Simulation summary

PBEsol predicts that rock salt InN [Fm$\bar{3}$m] has an average volume per atom of 12.6 Å³/atom. Experimentally, InN (P63mc) has a volume of 15.39 Å³/atom (diffraction).
r2SCAN predicts that ordered GaSb$_{0.5}$P$_{0.5}$ [P$\bar{4}$m2] has an average volume per atom of 24.3 Å³/atom.
MACE-MPA-0+D3(BJ) (machine-learned potential) gives ordered Zr$_{0.25}$Ti$_{0.75}$S$_{2}$ [Cmmm] an average volume per atom of 19.8 Å³/atom.
PBEsol predicts that ThHg2 [P63/mmc] has an average volume per atom of 24.9 Å³/atom. Measurements on ThHg2 (P63/mmc) find a volume of 24.96 Å³/atom (diffraction).
PBE predicts that PtNiSi$_{2}$ [Pmc2$_{1}$] has an average volume per atom of 13.8 Å³/atom.
PBEsol predicts that SrCa$_{3}$Pb$_{2}$Ti$_{2}$O$_{12}$ [P$\bar{4}$] has an average volume per atom of 12.6 Å³/atom.
PET-MAD-S 1.6 (machine-learned potential) predicts that HgSnNP [P3m1] has an average volume per atom of 21.1 Å³/atom.
optB88-vdW gives GeSb$_{2}$Te$_{4}$ [R3m] an average volume per atom of 33.2 Å³/atom.
PBE gives Mg2SnO4 [Pbam] an average volume per atom of 11.5 Å³/atom.
MACE-MPA-0 (machine-learned potential) predicts that 2H-CuAlO2 [P63/mmc] has an average volume per atom of 10.3 Å³/atom. In the lab, it shows a volume of 9.99 Å³/atom (diffraction).
PBE predicts that hexagonal FeGe [P6/mmm] has an average volume per atom of 14.5 Å³/atom. When FeGe (P213) is measured, the volume is 12.89 Å³/atom (diffraction).
PBEsol predicts that HfTiN2 [P4/mmm] has an average volume per atom of 10.4 Å³/atom.
PBE predicts that K$_{2}$WCl$_{6}$ [Fm$\bar{3}$m] has an average volume per atom of 27.7 Å³/atom.
PBE predicts that zinc blende InSb [F$\bar{4}$3m] has an average volume per atom of 36.1 Å³/atom. When it is measured, the volume is 33.85 Å³/atom (diffraction).
CHGNet 0.3.0 (machine-learned potential) gives ordered Sn$_{0.5}$Si$_{0.5}$O$_{2}$ [Pmn2$_{1}$] an average volume per atom of 10.2 Å³/atom.
PET-MAD-S 1.6 (machine-learned potential) gives hexagonal WN [P$\bar{6}$m2] an average volume per atom of 10.1 Å³/atom. As measured, it has a volume of 10.23 Å³/atom (diffraction).